Computed values

Calculations on rhombohedral InGaZnO₄ (indium gallium zinc oxide) in R3m (under 10 GPa) with DFT-HSE06 yield a computed smallest direct gap of 3.257 eV. As measured, InGaZnO4 (R-3m) at ambient pressure has a band gap of 3.27 eV (powder, optical gap). With DFT-PBEsol, we obtain for cubic Ba₃InO in Pm-3m a formation energy of -1.28 eV/atom.